Computed values

With r2SCAN+rVV10, we obtain for Cu2NiSnS4 (I-4) a mean atomic volume of 18.8 Å^3/atom. With r2SCAN+rVV10, we obtain for hexagonal AsNiTi (No. 189) a maximum local magnetic moment of 0.58 Bohr magnetons, a magnetization of 0.00 T, a modulus of the electron spin polarization P(EF) of 0.0 % and a lowest energy among non-FM spin configurations, referenced to FM of -20 meV per magnetic atom. With DFT (r2SCAN), we obtain for hexagonal AlPt₂ (No. 189) a magnetization M of 0.00 Bohr magnetons per atom. Calculations on HfVF6 (Fm-3m) with r2SCAN+U yield a magnetization M of 0.00 Bohr magnetons per atom. Calculations on Zn2MnGa2N5 (P1) with r2SCAN+rVV10 yield a magnetization M of 0.00 Bohr magnetons per atom. With DFT (LDA), we obtain for cubic Cd₂O₇Pt₂ (No. 227) (compare: mixture) a volume in the local-density approximation of 11.30 Å^3/atom and a LDA formation energy of -1.035 eV per atom. With r2SCAN+U, we obtain for hexagonal Cl₃LiTi (No. 182) a mean atomic volume of 21.2 Å^3/atom. Calculations on rhombohedral AgAs₂Sn₂ (No. 166) with DFT (r2SCAN) yield a mean atomic volume of 24.6 Å^3/atom. Calculations on tetragonal IrSc₂ (No. 140) with DFT (r2SCAN) (remark: the magnetic order is undecided) yield a magnetization M of 0.12 Bohr magnetons per atom. Calculations on tetragonal AgORb (No. 139) with r2SCAN+rVV10 yield a formation energy per atom of -0.86 eV per atom. Calculations on triclinic F₆FeNi (No. 2) with r2SCAN+U yield a maximum local magnetic moment of 3.98 Bohr magnetons, a magnetization of 0.00 T and a lowest energy among non-FM spin configurations, referenced to FM of -33.6 meV per magnetic atom. Calculations on TmMgPd2H3 (R-3m) with DFT (r2SCAN) yield a D_calc of 8.46 g/cc and a DOS(EF) of 0.243 per eV per atom. Calculations on Ba2NiUO6 (Fm-3m) with harmonic phonons (r2SCAN+U, with PBE+U's Born charges) yield a r2SCAN+U frequency of the lowest zone-center optical mode (imaginary reported as negative) of 59 cm⁻¹, a highest zone-centre mode frequency from r²SCAN+U, neglecting LO–TO splitting of 739 cm⁻¹, a minimum phonon frequency over cell-doubling q-points calculated with r2SCAN+U (negative values indicate imaginary modes) of 66 cm⁻¹, a largest imaginary phonon frequency (r2SCAN+U, reported as negative, 0 if none) of 0 cm⁻¹, a phonon ω_max (r2SCAN+U) of 739 cm⁻¹ and a mean phonon wavenumber at the r²SCAN+U level of 268 cm⁻¹. Measurements on it find a highest zone-centre phonon of 743 cm⁻¹ (powder, Raman). With DFT-PBE, we obtain for hexagonal Au₂K₂SeTe (No. 189) a formation energy per atom of -0.69 eV per atom. Calculations on TlAgS (P4/nmm) with hybrid DFT (HSE06) yield a theoretical band gap of 1.14 eV. With DFT (r2SCAN), we obtain for monoclinic C₂SSr₂ (No. 12) a D_calc of 3.39 g/cc and an E_coh of 5.41 eV per atom. Calculations on rhombohedral C₃KO₂V₄ (No. 166) with DFT (r2SCAN) yield a magnetization M of 0.00 Bohr magnetons per atom. Calculations on triclinic Ca₂Hf₃O₁₃Ta₂ (No. 1) with hybrid DFT (HSE06) yield a theoretical smallest direct gap of 5.48 eV. With rev-vdW-DF2, we obtain for cubic S₄TaTl₃ (No. 217) a theoretical smallest direct gap of 2.54 eV. Experimentally, it has a band gap of 2.7 eV (optical absorption edge). With DFT (r2SCAN), we obtain for tetragonal FeGe₃La (No. 107) a magnetization M of 0.24 Bohr magnetons per atom. With DFT-PBE, we obtain for orthorhombic CeNi₅Si₃ (No. 63) a mean atomic volume of 14.0 Å^3/atom. With PBEsol, quasi-harmonic to first order, we obtain for hexagonal Be₂N₃Tc (No. 194) a direction-averaged linear CTE at 300 K from PBEsol of 4.4 10⁻⁶/K, an average linear thermal expansion coefficient from 300 to 1000 K calculated with PBEsol of 6.7 10⁻⁶/K, a mode-averaged Grüneisen parameter at 300 K calculated with the PBEsol functional of 1.18, a (∂P/∂T)_V at 300 K from PBEsol of 3.39 MPa/K, an a-axis thermal expansion coefficient at 300 K (PBEsol) of 4.8 10⁻⁶/K and a PBEsol thermal expansion coefficient of lattice parameter b at T = 300 K of 4.8 10⁻⁶/K. With DFT (r2SCAN), we obtain for trigonal Cr₂FeS₄ (No. 164) a maximum local magnetic moment of 3.27 Bohr magnetons, a magnetization of 0.19 T and a modulus of the electron spin polarization P(EF) of 100 %. As measured, Cr2FeS4 (Fd-3m) has an ordered moment of 4.2 μB (powder, for Fe, neutron diffraction). As measured, Cr2FeS4 (spinel, Fd-3m) has a saturation moment per atom of 0.214 μB. Calculations on monoclinic KTe₄ThY (No. 11) with r2SCAN+rVV10 yield a theoretical band gap of 1.68 eV. With r2SCAN+rVV10, we obtain for triclinic BaGa₂Se₆Sn (No. 1) a mean atomic volume of 27.7 Å^3/atom. With DFT (r2SCAN), we obtain for rhombohedral AlNiO₂ (No. 166) a maximum local magnetic moment of 1.03 Bohr magnetons, a magnetization of 0.00 T, a modulus of the electron spin polarization P(EF) of 0.0 % and a lowest energy among non-FM spin configurations, referenced to FM of -2 meV per magnetic atom. With DFT (r2SCAN), we obtain for orthorhombic Li₂MnNiO₄ (No. 74) a mean atomic volume of 8.5 Å^3/atom. Calculations on tetragonal CrFeO₄ (No. 119) with r2SCAN+U (remark: the magnetic order is undecided) yield a magnetization M of 0.67 Bohr magnetons per atom. With r2SCAN+U+rVV10, we obtain for monoclinic FO₃V₂ (No. 9) a mean atomic volume of 10.3 Å^3/atom. With DFT (r2SCAN), we obtain for NaLuHgF6 (P3) a r2SCAN high-frequency relative permittivity of 2.71. Calculations on tetragonal Co₄Si₂TiV (No. 123) with DFT (r2SCAN) yield a maximum local magnetic moment of 1.21 Bohr magnetons, a magnetization of 0.64 T, a modulus of the electron spin polarization P(EF) of 99 % and a lowest energy among non-FM spin configurations, referenced to FM of 51 meV per magnetic atom. With hybrid DFT (HSE06), we obtain for Ba2PbSe4 (P21/m) a theoretical smallest direct gap of 1.27 eV.